baddeleyite (ZrO2), -2% biaxial strain parallel to (001)
functional: PBE
calculated VBM–CBM gap: 3.7 eV
expt.: unstrained ZrO2 (P21/c): band gap = 5.5 eV

Pt2Ni2SiGe3 in Pm, uniaxial [001] strain of +0.5%
functional: PBE
density of states N(E) averaged over approximately EF ± 0.2 eV: 0.397 states/eV per atom
E_strained − E_unstrained: 0.190 meV atom⁻¹
axial stress under uniaxial loading (tensile positive): 0.595 GPa

ScB12 in Fm-3m, -0.75% biaxial strain in the (110) plane
functional: LAK
E_strained − E_unstrained: 1.794 meV atom⁻¹
half-trace of the in-plane stress tensor (compression negative): -4.508 GPa

VWCr2N2 in P4mm, on the lattice of NbWCr2N2
functional: PBEsol
remark: doubtful
density of states N(E) averaged over approximately EF ± 0.2 eV: 0.518 states/eV per atom

Pb4SSeTe2 in Pm
functional: PBE
calculated VBM–CBM gap: 0.2 eV

Si2GeO6 in C2, +1.6% biaxial strain parallel to (001)
functional: vdW-DF-C09
V/N: 12 Å^3/atom

BaSrZr2O6 in R3m
functional: PBEsol
electron effective mass m*: 0.52 m₀

Co2CrSi in Fm-3m
functional: PBE
frequency of the lowest Γ-point optical mode (negative values denote imaginary frequencies): 240.0 cm^-1

Re2S2SeTe in P3m1
functional: LDA
density of states N(E) averaged over approximately EF ± 0.2 eV: 0.846 states/eV per atom
maximum local spin moment: 0.000 μB

Mn2FePtZn4 in Pmmm
functional: PBEsol
maximum first-shell Pt–neighbour separation r_max: 2.704 Å

face-centered cubic Au, uniaxially strained by +1.6% along [001], zero transverse strain
functional: EAM (force field)
E_strained − E_unstrained: 2.813 meV atom⁻¹
axial stress under uniaxial loading (tensile positive): 3.394 GPa

Pb2CO2 in I-4m2
functional: MACE-MPA-0+D3(BJ) (machine-learned potential)
V/N: 17 Å^3/atom

Ba2TiPbO6 in Amm2
functional: PBEsol
remark: doubtful
directionally averaged hole effective mass (harmonic mean): 0.806 m₀

HfTaCo6Al4 in Pmm2
functional: rev-vdW-DF2
net magnetic moment μ: 0.2 μ_B/atom

Sr2TiNbSe6 in P-3m1
functional: r²SCAN
Fermi-level density of states: 0.129 states/eV per atom

YHfRu2 in P4/mmm, -1.2% biaxial strain in the (001) plane
functional: rVV10
calculated VBM–CBM gap: 0.0 eV

FeNiB2 in Imma, +3% biaxial strain parallel to (001)
functional: PBEsol
lattice parameter a: 2.993 Å
lattice constant b: 3.031 Å
c lattice constant: 14.22 Å
ρ: 7.014 g/cc
average nearest-neighbor distance ⟨dNN⟩: 1.925 Å
minimum distance from B to its nearest neighbors: 1.800 Å

InAlN2 in Pna2_1
functional: LDA
total energy with respect to the P3m1 structure: -117.7 meV atom⁻¹

γ-TiCu
functional: PET-OMAD-S (machine-learned potential)
remark: without LO-TO splitting
highest optical phonon frequency at Γ: 304 cm^-1

HfZrSe4 in P-3m1, -1% biaxial strain parallel to (0001)
functional: HSE06
calculated VBM–CBM gap: 0.7 eV

WSeS in P-3m1, uniaxial [1-100] strain of +1.2%
functional: GFN1-xTB (tight binding)
V/N: 18 Å^3/atom

LiAu2Sb2 in I4/mmm
functional: LDA
V/N: 24 Å^3/atom

LiSbF6 in R-3
functional: PBEsol
ε(0): 5

La2PbZrO6 in R-3
functional: SevenNet-l3i5 (machine-learned potential)
formation energy from the elements: -2.9 eV/atom